Computed values

Compound  Space group  Case  measured  Functional  Remark  Result
NbNi₅  F4̄3m, #216  at 6 GPa  -  DFT-PBEsol  without LO-TO splitting  highest optical phonon frequency at Γ 481 cm^-1
Pt₂AgIn  P4/mmm, #123  -  -  DFT (r2SCAN)  -  cell volume per atom 16.7 A^3/atom
KInO2  R3m  -  -  DFT (r2SCAN)  -  mass density 5.271 g/cc; mean NN distance 2.341 angstrom; a-axis lattice constant 3.296 angstrom; c-axis length 18.68 angstrom; mean distance between the indium site and the 6 closest atoms 2.226 angstrom
NaScPb₂O₆  R3, #146  -0.5% biaxial strain in the (10-10) plane  -  DFT (r2SCAN)  -  cell volume per atom 13.2 A^3/atom
Ti2In  Cmcm  -1.5% biaxial strain in the (001) plane  -  hybrid DFT (HSE06)  -  DOS within ~0.2 eV of E_F 0.478 states/eV per atom; strain-induced change in total energy 7.442 meV/atom; average in-plane normal stress (+ tensile, − compressive) -4.550 GPa
Sr₂TlInCl₂Br₄  Pm, #6  -  -  vdW-DF3-opt1  -  cell volume per atom 32.6 A^3/atom
Ca₂Pd₃Ga  R3̄m, #166  -  -  DFT-PBEsol  -  E_f -0.79 eV/atom
GeC  R3̄m, #166  +1.5% biaxial strain in the (10-10) plane  -  PBEsol on HSE06 bands with spin–orbit coupling  doubtful  electron mobility (directional average, 300 K) 463.6 cm²/Vs; 300 K electron mobility averaged within the strain plane 510.0 cm²/Vs; μ_h (300 K, directional average) 704.1 cm²/Vs; 300 K average hole mobility in the plane of the applied strain 309.0 cm²/Vs; hole mobility μ_h normal to the plane of strain at 300 K 1494 cm²/Vs
AlZrIn₆  P4/mmm, #123  -  -  DFT-PBEsol  -  DOS within ~0.2 eV of E_F 0.379 states/eV per atom
ZrSi₂C₃  Imm2, #44  -3.6% biaxial strain in the (100) plane  -  DFT (r2SCAN)  -  calculated minimum direct band gap 0.325 eV
B2 VRu  Pm3̄m, #221  +3% biaxial strain in the (110) plane, other dimensions held  -  PET-OMat-S (machine-learned potential)  -  strain-induced change in total energy 34.83 meV/atom; average in-plane normal stress (+ tensile, − compressive) 12.82 GPa
Ca₄PNBr₂  P2/m, #10  -  -  DFT-PBEsol  -  m_e* 0.47 m_0
Ge2SiC  P3m1  -  -  DFT (r2SCAN)  -  DOS within ~0.4 eV of E_F 0.132 states/eV per atom
LuZnNO  P4/mmm, #123  -  -  DFT (LDA)  -  DOS within ~0.2 eV of E_F 0.025 states/eV per atom
L1₁-ordered PtCu  -  at 6 GPa  -  hybrid DFT (HSE06)  -  lowest optical phonon frequency at Γ (imaginary shown as negative) 112.3 cm^-1
sinoite (Si₂N₂O)  -  +3% biaxial strain in the (001) plane  unstrained Si2N2O (Cmc21): volume = 11.76 Å³/atom (diffraction)  DFT (r2SCAN)  -  cell volume per atom 12.5 A^3/atom